Cr2 Cu1 Sc1 Se6 (space group R3, #146) (in the unit cell of CuAlCr₂Se₆) was studied in DFT-HSE06, where its highest spin magnetic moment among all atomic sites equals 3.100 μB.
SrPbCrNbO6 (space group F-43m) was studied in DFT-r2SCAN, where its highest spin magnetic moment among all atomic sites equals 2.729 μB.
Within WC, Fe1 In2 O6 Ru1 (space group R3, #146) is found to have a highest spin magnetic moment among all atomic sites of 3.552 μB.
La1 Mn1 O3 (space group R3̄c, #167) (FM spin arrangement) was studied in DFT-HSE06, where its highest spin magnetic moment among all atomic sites equals 3.843 μB. In experiments on La1 Mn1 O3 (perovskite, Pnma), the ordered moment is 3.9 μB (for Mn).
beta-Mn₃Al₉Si was studied in DFT-PBE, where its highest spin magnetic moment among all atomic sites equals 0.000 μB.
Within DFT-r2SCAN, Sr5Co2RuO10 (space group I4/mmm) is found to have a highest spin magnetic moment among all atomic sites of 2.270 μB.
Within DFT-PBEsol, rutile-type CoF₂ (shear strain of +6.75% between the [100] and [001] directions) is found to have a highest spin magnetic moment among all atomic sites of 2.682 μB, an E_strain of 6.002 meV atom⁻¹ and a shear component of the stress tensor of 2.510 GPa. In experiments on unstrained CoF2 (P42/mnm), the ordered moment is 2.57 μB (for Co, at a low temperature).
Within DFT-r2SCAN, F7 Mg1 Ni1 Tl2 (space group Imma, #74) is found to have a highest spin magnetic moment among all atomic sites of 1.750 μB.
Within DFT-PBE, Co1 Nb4 P1 (space group P4/mcc, #124) is found to have a highest spin magnetic moment among all atomic sites of 0.000 μB.
A two-dimensional crystal of Mn2 Sb1 Se5 V1 was studied in DFT-HSE06, where its highest spin magnetic moment among all atomic sites equals 4.487 μB.
Ni9GaAl2 (space group P4/mmm) was studied in DFT-PBE, where its highest spin magnetic moment among all atomic sites equals 0.252 μB.
Mn1 Te1 (space group P6₃/mmc, #194) (-1.5% biaxial (0001) strain at constant perpendicular cell length) was studied in DFT-PBE, where its highest spin magnetic moment among all atomic sites equals 4.462 μB, its E_strain equals 4.292 meV atom⁻¹ and its average in-plane normal stress (+ tensile, − compressive) equals -1.851 GPa. In experiments on Mn1 Te1 (P63/mmc), the ordered moment is 4.62 μB (for Mn, at 2 K, by neutron diffraction, on a single crystal).
Within DFT-PBEsol, Suzuki-type Na₆MnCl₈ (uniaxial ε_[110] = +3%, ε⊥ = 0) is found to have a highest spin magnetic moment among all atomic sites of 4.340 μB, an E_strain of 2.365 meV atom⁻¹ and a uniaxial stress (+ tensile, − compressive) of 1.058 GPa.
A two-dimensional crystal of Br1 Cr1 O1 (+3% in-plane biaxial strain) was studied in DFT-PBE, where its highest spin magnetic moment among all atomic sites equals 2.597 μB.
Na1 O2 V1 (space group C2/m, #12) was studied in DFT-r2SCAN, where its highest spin magnetic moment among all atomic sites equals 1.844 μB. Experiment gives it an ordered moment of 0.98 μB (powder, for V).
B4 Fe3 La1 O12 (space group R32, #155) was studied in DFT-PBEsol (remark: not the ground state), where its highest spin magnetic moment among all atomic sites equals 4.058 μB.